## PbGe$_2$SiO$_8$ (P3m1, #156)
SevenNet-0 (machine-learned potential) results
formation energy: -1.56 eV/atom

## Sn$_2$HfPb$_3$O$_9$ (P4/mmm, #123)
DFT (PBE) results
remark: doubtful: it includes the strain energy of another functional's geometry
formation energy: -1.71 eV/atom

## PtIrW$_5$Nb (Pmm2, #25)
DFT (PBE) results
formation energy: -0.07 eV/atom

## PbCdLa$_3$Ca$_3$ (R$\bar{3}$m, #166)
DFT (PBEsol) results
formation energy: -0.22 eV/atom

## IrMnTi$_2$ (P4/mmm, #123)
DFT (PBE) results
formation energy: -0.69 eV/atom

## NiCu (P4/nmm, #129)
DFT (PBE) results
formation energy: 0.02 eV/atom

## PbSnSr$_2$O$_6$ (P4/mmm, #123)
SevenNet-l3i5 (machine-learned potential) results
formation energy: -1.88 eV/atom

## HfV$_4$CN$_4$ (R3m, #160)
DFT (PBE) results
remark: doubtful: it includes the strain energy of another functional's geometry
formation energy: -1.05 eV/atom

## SnLaLi$_2$ (Fm$\bar{3}$m, #225)
RPBE+D3 results
formation energy: -0.54 eV/atom

## GeBiSbS$_4$ (R3m, #160)
PET-OMat-S (machine-learned potential) results
remark: doubtful: it includes the strain energy of another functional's geometry
formation energy: 0.00 eV/atom

## CsMgI3 (P63/mmc)
r²SCAN+rVV10 results
remark: doubtful: it includes the strain energy of another functional's geometry
formation energy: -1.71 eV/atom

## CuPtTi$_2$ (P4/mmm, #123)
DFT (PBE) results
formation energy: -0.46 eV/atom

## Ni$_3$PtGe$_4$ (Pm, #6)
DFT (PBE) results
formation energy: -0.32 eV/atom

## SbVSe$_4$, nanosheet
PET-OMat-S (machine-learned potential) results
formation energy: -0.41 eV/atom

## HfPbO$_3$ (Pnma, #62)
WC results
formation energy: -2.71 eV/atom

## zincblende GaP (F$\bar{4}$3m, #216)
DFT (PBEsol) results
formation energy: -0.41 eV/atom
measured: formation enthalpy = -100 kJ/mol (298 K, thermochemical tables)

## TaReS3Se (P3m1)
SevenNet-l3i5 (machine-learned potential) results
remark: doubtful: it includes the strain energy of another functional's geometry
formation energy: -0.59 eV/atom

## In$_4$NPAs$_2$ (P$\bar{4}$2m, #111)
DFT (PBEsol) results
formation energy: -0.04 eV/atom

## Ga$_2$AuLi (Fm$\bar{3}$m, #225)
SevenNet-0 (machine-learned potential) results
formation energy: -0.34 eV/atom

## NbBiO$_4$ (Cmmm, #65)
DFT (r2SCAN) results
remark: doubtful: it includes the strain energy of another functional's geometry
formation energy: -2.09 eV/atom

## BiSbI (Cm, #8)
r²SCAN+D3(BJ) results
remark: doubtful: it includes the strain energy of another functional's geometry
formation energy: -0.24 eV/atom

## Ga$_4$N$_3$As (Cm, #8)
DFT (PBE) results
formation energy: -0.14 eV/atom

## TiNb$_2$HfC$_4$ (R3m, #160)
DFT (PBEsol) results
formation energy: -0.81 eV/atom

## rocksalt TaN
rSCAN results
remark: doubtful: it includes the strain energy of another functional's geometry
formation energy: -1.00 eV/atom
measured: TaN (hexagonal): formation enthalpy = -251 kJ/mol (298 K)